Computed values

crystal, symmetry, observed, theory, remark, result
Sm2Mn3Sb4S12, C2/m, "volume 22.05 Å³/atom (293 K, diffraction)", PBE+D3, D3 may have made this false, V/N 21 Å3/atom
LaCuOSe, P4/nmm, volume 18.19 Å³/atom (diffraction), DFT-r2SCAN, -, V/N 18 Å3/atom
SnP2S6, No. 146, -, vdW-DF3-opt2, -, E_f -0.3 eV atom⁻¹
tantalum trichloride, No. 12, -, optB88-vdW, -, total magnetic moment per atom 0.0 μB/atom
TbRbSe2, No. 166, -, BEEF-vdW, -, E_f -1.8 eV atom⁻¹
NaV2O4, C2/c, -, optB88-vdW, -, E_f -2.5 eV atom⁻¹
aluminum nitride, No. 216, "AlN (hexagonal, P63mc): formation enthalpy -318.6 kJ/mol", LAK, -, E_f -1.5 eV atom⁻¹
filled skutterudite Os4EuSb12, -, -, DFT-HSE06, -, theoretical bandgap energy 0.3 eV
B1 chromium nitride, -, -, r2SCAN0, -, theoretical bandgap energy 2.6 eV
strontium thiogallate, No. 70, -, SCAN, -, V/N 23 Å3/atom
Cd2SrSb2, No. 164, -, PBE+D3, -, theoretical minimum direct band gap 0.16 eV
K2Mo2O7, P-1, volume 15.79 Å³/atom (diffraction), HSEsol, -, V/N 16 Å3/atom
LFP, No. 62, "a = 10.336, b = 6.006, c = 4.693 Å (293 K, diffraction, on the paper's own axes)", AM05, -, unit-cell edge length a 10.259 Å; cell length b 5.980 Å; c lattice constant 4.701 Å
β-beryllium iodide, -, volume 33.01 Å³/atom (diffraction), DFT-HSE06, it relaxed far from the starting structure, V/N 38 Å3/atom
Ru4PrP12, No. 204, -, BLYP, -, orientation-averaged shear modulus G 91.9 GPa; Young's modulus of a randomly oriented polycrystal 225 GPa; isotropic transverse contraction ratio 0.223; elastic constant C11 252 GPa; elastic constant C12 76.5 GPa; elastic constant C13 76.5 GPa
cubic vacancy-ordered double perovskite rubidium hexaiodotellurate, -, "Rb2TeI6 (P4/mnc): optical gap 1.46 eV (300 K, diffuse reflectance)", HSEsol, -, theoretical bandgap energy 1.7 eV